revPBE predicts that a (10-10) film of RuAl₂ (film thickness ~15 Å, {211}-oriented with respect to the parent cubic axes, Ge in place of the outermost Al) has an E_vac − E_F of 4.26 eV.
r2SCAN meta-GGA predicts that the (100) Ag₂NiSn surface (P4/nmm) (film 8.4 angstroms in thickness) has a surface energy of 0.98 J m⁻².
DFT (PBE) gives a neutral Sn-on-Mg antisite defect in a sheet of SnMgTiTe₄ (28-atom simulation cell) a density of states within about 0.4 eV of the Fermi energy of 0.547 states/eV per atom, a near-E_F spin polarization of 35.32 %, a total magnetic moment per cell of 2.119 Bohr magnetons and a maximum site-projected spin moment of 0.474 Bohr magnetons.
MACE-MPA-0 (machine-learned potential) predicts that Pb₄S₂SeTe (P2/m) has a V/N of 30.1 A^3/atom.
r2SCAN meta-GGA predicts that the (110) TaP surface (I4₁md) (film 3.5 angstroms in thickness) (remark: doubtful: it includes the strain energy of another functional's geometry) has a surface energy of 2.29 J m⁻².
HSE06 hybrid DFT gives a sheet of GeBi2Te4 (R3m) (2 layers) (remark: doubtful: the step to a band edge, which was taken from another method's bands, may not hold here) an E_vac − E_F of 4.32 eV.
vdW-DF2 gives the (100) IrPtGeSi surface (Pmn2₁) (film 7.2 angstroms in thickness) (remark: doubtful: it includes the strain energy of another functional's geometry) a surface energy of 1.22 J m⁻².
r2SCAN+D3(BJ)-ATM+SOC predicts that a sheet of TaSnS₂Se₂ (Pm) (2 layers thick) has an E_vac − E_F of 5.50 eV.
DFT (PBE) predicts that Si₃C (P3m1) has a density of states within about 0.4 eV of the Fermi energy of 0.182 states/eV per atom.
AM05 gives Ti4PdPt3Sn3Si (R3m) a directionally averaged hole effective mass (harmonic mean) of 0.778 m₀.
DFT (PBE) predicts that a sheet of Bi₃SbTeSe₅ (remark: doubtful: it includes the strain energy of another functional's geometry) has a mixing enthalpy ΔH_mix with respect to Bi₃SbTe₆ and Bi₃SbSe₆ in the same 2D structure of 18.59 meV per atom.
DFT (PBEsol) predicts that a neutral Al-on-Ta antisite in TiTaAl6 (P4/mmm) (32-atom cell, from the pure elements) (remark: doubtful: it includes the strain energy of another functional's geometry) has a formation energy E_f of 1.86 eV.
WC gives Mo substituting for Ti in TiSb2 (I4/mcm) (1 in 8) (remark: doubtful: it includes the strain energy of another functional's geometry) a substitutional energy of 1.58 eV.
RPBE predicts that Cl substituting for Se (next to 1 Hf and 2 Ta) in a sheet of HfTaSe4 (under -3% of biaxial strain in its plane, 4.17% Cl) has a density of states within about 0.4 eV of the Fermi energy of 0.286 states/eV per atom.
HSE06@PBE gives a sheet of SnGe₂S₃Se₃ (P31m) (1 layer thick) (remark: doubtful) an ionization potential (IP) of 6.15 eV.
DFT (PBEsol) gives the (11-20) surface of CoFe (P-6m2) (4.8 Å film) (remark: doubtful) a magnetic moment per atom of 2.25 μB per atom.
HSE06 hybrid DFT predicts that TaReS4 (Pm) has a calculated bandgap energy of 1.12 eV.
SevenNet-l3i5 (machine-learned potential) predicts that the (001) MnS₂ surface (Pa3̄) (film 10.9 angstroms in thickness) has a surface energy of 0.73 J m⁻².
r2SCAN meta-GGA gives a neutral O-site vacancy in TiO₂-II (24-atom simulation cell) a calculated width of the largest electronic gap close to E_F of 2.544 eV and a calculated energy of the lowest unoccupied state relative to the highest occupied state of 0.359 eV. Experimentally, TiO2 (Pbcn) has a band gap of 3.18 eV (powder, nanostructure, valence-loss EELS and UV-VIS diffuse reflectance).
DFT (PBEsol) predicts that a neutral K self-interstitial in K₄ZnAs₂ (R3̄m) (28-atom simulation cell) has a maximum host-atom displacement Δr_max of 0.441 Å.
PBE0@PBE gives 3R-WS2 (R3m) a calculated bandgap energy of 2.01 eV. As measured, it has an optical gap of 2.07 eV (3R).
DFT (PBEsol) gives BaSrF₂ClI (Pm) a V/N of 24.4 A^3/atom.
PBE+D3(BJ) gives Br substituting for Se in BaCu2Se2 (I4/mmm) (1 in 10) (remark: doubtful: it includes the strain energy of another functional's geometry) a substitutional energy of 0.70 eV.
r2SCAN meta-GGA gives the (100) CaCo₂P₂ surface (I4/mmm) (film 5.7 angstroms in thickness) a magnetic moment per atom of 0.00 μB per atom.
DFT (PBEsol) gives Li2HCl (R-3m) a conduction-band effective mass of 0.45 m₀.
DFT (PBE) gives a neutral Hf-site vacancy in scheelite HfGeO₄ (24-atom simulation cell) a total magnetic moment per cell of 4 Bohr magnetons and a maximum site-projected spin moment of 0.669 Bohr magnetons.
PET-MAD-S 1.6 (machine-learned potential) gives the (100) trirutile MgTa₂O₆ surface (film 7.1 angstroms in thickness) a surface energy of 1.32 J m⁻².
DFT (PBEsol) predicts that the (010) surface of Si2CGe (Cm) (3.4 Å film) has an ionization potential (IP) of 4.92 eV.
DFT (PBE) predicts that SnHf3O8 (C2/m) has a calculated bandgap energy of 2.62 eV.
MACE-MPA-0 (machine-learned potential) predicts that Cs₃TaO₈ (I4̄2m) has a bulk elastic modulus of 33 GPa.
r2SCAN meta-GGA predicts that the (100) TiNiSi₂ surface (Pmn2₁) (film 7.6 angstroms in thickness) has a density of states within about 0.2 eV of the Fermi energy of 0.415 states/eV per atom.
DFT (PBEsol) predicts that RhCo₄ (Immm) has a calculated bandgap energy of 0.00 eV.